Computed values

| Compound | Symmetry | System | Functional | Remark | Volume [A^3/atom] | measured |
|---|---|---|---|---|---|---|
| Cu<sub>3</sub>BiSe<sub>4</sub> | I-42m | - | DFT-HSE06 | - | 23.6 | - |
| Mg2Rh | P-3m1 | - | DFT-PBEsol | - | 16.2 | - |
| Rb<sub>2</sub>NaCaF<sub>6</sub> | Fm-3m | - | DFT-r2SCAN | - | 17.3 | - |
| Mo<sub>3</sub>TeS<sub>8</sub> | R-3m | - | rVV10 | - | 20.9 | - |
| Y<sub>2</sub>Rh<sub>3</sub>Ge | R-3m | - | PET-OMat-S (machine-learned potential) | - | 18.0 | - |
| ordered Ge<sub>0.5</sub>Sn<sub>0.5</sub>Se | P4/mmm | - | DFT-r2SCAN | - | 24.8 | - |
| Au<sub>3</sub>Ag<sub>2</sub> | C2/m | biaxially strained by +1.2% in the (001) plane | DFT-HSE06 | - | 17.7 | - |
| Cd<sub>3</sub>Hg<sub>3</sub>Se<sub>2</sub>Te<sub>4</sub> | Cm | - | r2SCAN+rVV10 | - | 32.5 | - |
| LuAu<sub>4</sub> | I4/mmm | - | DFT-PBEsol | - | 19.3 | - |
| CsTlCu2Br3Cl | P1 | +2.4% biaxial strain in the (001) plane | DFT-PBEsol | - | 33.3 | - |
| GeS<sub>2</sub> | P3<sub>1</sub>21 | - | DFT-HSE06 | - | 23.6 | GeS2 (I-42d): volume 22.88 Å³/atom (diffraction) |
| Ba<sub>2</sub>OsBiO<sub>6</sub> | R-3 | - | HISS | not the ground state | 15.1 | - |